DFT results

Formula	Symmetry	Case	experiment	Functional	Result
Ca3Co3Fe2O12	Pm	-	-	r2SCAN+U	average volume per atom 10.3 A^3/atom
BiUTe	I4/mmm	-	-	the free ion's multiplets	free-ion μ_eff of the f ion at 300 K 3.8 μB
Li15Al2Si3	R3m	-	-	DFT (PBE)	average volume per atom 15.2 A^3/atom
Ce3Pt2	R-3	-	-	DFT (r2SCAN)	net magnetic moment μ 0.75 μ_B/atom
LiSnS2	Fd-3m	-	-	DFT (PBEsol)	enthalpy of formation -0.77 eV per atom
LuAlCl6	R3	-	-	hybrid DFT (HSE06)	computed band gap Eg 6.23 eV
NaLiCl2	I-42d	-	-	DFT (r2SCAN)	enthalpy of formation -2.02 eV per atom
FeInCrF6	I-4m2	-	-	r2SCAN+U	largest atomic magnetic moment 3.47 μB; volume magnetization μ0M 0.63 T; lowest energy among non-FM spin configurations, referenced to FM 4 meV per magnetic atom
Mg(HCO2)2	I-42d	-	-	DFT (PBE)	D_calc 0.56 g/cm^3; energy relative to the most stable decomposition products 175 meV atom⁻¹; E_coh per atom 5.11 eV per atom
Cr2VO6	P2_1	-	-	r2SCAN+U+rVV10	average volume per atom 9.6 A^3/atom
half-Heusler TaFeSb	F-43m	-	-	r2SCAN+rVV10	net magnetic moment μ 0.00 μ_B/atom
RbBeP	Pnma	-	-	r2SCAN+rVV10	net magnetic moment μ 0.00 μ_B/atom
CsLiAu2	I-4m2	-	-	DFT (PBE)	net magnetic moment μ 0.00 μ_B/atom
CaNi5	P6/mmm	double counting: fixed, kelvin: 600	-	PBEsol+DMFT at 600 K with a fixed double counting, paramagnetic	Eg (DMFT, paramagnetic) 0.0 eV; DMFT mass renormalization 1.9; Sommerfeld coefficient γ per formula unit from DMFT 42.7 mJ/(mol K²); largest dynamically screened local magnetic moment along a single axis in the paramagnetic phase (DMFT) 0.3 μB; highest DMFT-calculated instantaneous local moment along the quantization axis 1.01 μB
Cs2CdI4	Cmc2_1	-	-	r2SCAN+rVV10	net magnetic moment μ 0.00 μ_B/atom
Fe7O12	R-3	-	-	hybrid DFT (HSE06)	Eg (HSE06) 0.00 eV
Mn2FeCo3Si2	P-4m2	-	-	r2SCAN+rVV10	average volume per atom 10.7 A^3/atom
L21 Co2FeAl	-	-	-	DFT (PBE)	computed band gap Eg 0.00 eV
Ti6Co8Ni8Si7	Fm-3m	-	-	DFT (r2SCAN)	largest atomic magnetic moment 0.77 μB; volume magnetization μ0M 0.00 T; abs((N_↑ − N_↓)/(N_↑ + N_↓)) at EF 0.0 %; lowest energy among non-FM spin configurations, referenced to FM -11 meV per magnetic atom
MnIn2GaO6	P-6m2	-	-	hybrid DFT (HSE06)	Eg (HSE06) 1.26 eV
H4POBr	Cm	-	-	r2SCAN+D4	enthalpy of formation -0.50 eV per atom
CsPaTe3	P63/mmc	-	-	hybrid DFT (HSE06)	computed band gap Eg 0.27 eV
MgRu2Sb	Fm-3m	-	-	DFT (r2SCAN)	computed band gap Eg 0.00 eV
NbRuAs	F-43m	-	-	DFT (r2SCAN)	net magnetic moment μ 0.00 μ_B/atom
Ba3GeSi2O9	Amm2	-	-	DFT (r2SCAN)	enthalpy of formation -2.92 eV per atom
Cs4AgH3	Pm-3m	-	-	DFT (r2SCAN)	average volume per atom 40.2 A^3/atom
FrRbHfF6	F-43m	-	-	DFT (r2SCAN)	net magnetic moment μ 0.00 μ_B/atom
NiI2	Pnnm	-	NiI2 (R-3m): optical gap = 1.58 eV (assuming an indirect gap, at 7 K, from a Tauc plot of photocurrent, on a thick exfoliated flake)	r2SCAN+rVV10	computed band gap Eg 0.57 eV
Na2HfO3	Immm	-	-	hybrid DFT (HSE06)	computed Eg (direct) 5.35 eV; D_calc 6.35 g/cm^3; energy relative to the most stable decomposition products 71 meV atom⁻¹
CsInF3	Fm-3m	-	-	DFT (r2SCAN)	ε∞ (r2SCAN) 2.77
Cu2ScAlS4	I-4	-	-	hybrid DFT (HSE06)	computed band gap Eg 2.79 eV
KSiBO4	P31c	-	-	DFT (r2SCAN)	D_calc 2.89 g/cm^3; energy relative to the most stable decomposition products 25 meV atom⁻¹; E_coh per atom 6.01 eV per atom